Calculated properties

Q: What does PBEsol give for GaNi2As (Pmc2_1) (remark: doubtful: it includes the strain energy of another functional's geometry)?
A: The ΔHf is -0.32 eV per atom.

Task: estimate the SevenNet-0 (machine-learned potential) result for NiFe5 (Cmmm).
Answer: ΔHf 0.01 eV per atom

Task: estimate the r2SCAN+rVV10 result for VS2 (P-3m1).
Answer: ΔHf -1.09 eV per atom

Task: estimate the PBE result for ZnGeSn2O6 (R3) (remark: doubtful: it includes the strain energy of another functional's geometry).
Answer: ΔHf -1.34 eV per atom

Task: estimate the PBE result for Zr4C3N (Pm-3m).
Answer: ΔHf -1.17 eV per atom

Task: estimate the LDA result for CdTeMoO6 (P-421m) (remark: doubtful: it includes the strain energy of another functional's geometry).
Answer: ΔHf -1.80 eV per atom

Q: What does PBEsol give for NaLiZrMoO6 (R3)?
A: The ΔHf is -2.46 eV per atom.

Task: estimate the LDA result for Ti2ZrN3 (I4/mmm) (remark: doubtful: it includes the strain energy of another functional's geometry).
Answer: ΔHf -2.19 eV per atom

Task: estimate the PET-OMat-S (machine-learned potential) result for beta-HgS (F-43m).
Answer: ΔHf -0.12 eV per atom
As measured, HgS (F-43m) has a formation enthalpy of -54 kJ/mol (black, cubic, 298 K).

Q: What does PBEsol give for MnP-type PtGe (Pnma)?
A: The ΔHf is -0.51 eV per atom.
As measured, PtGe (Pnma) has a formation enthalpy of -90.79 kJ/mol (direct synthesis calorimetry).

Task: estimate the LDA result for As3P (R-3m).
Answer: ΔHf 0.02 eV per atom

Q: What does MACE-MPA-0 (machine-learned potential) give for Ga3PAsSb (P3m1)?
A: The ΔHf is -0.27 eV per atom.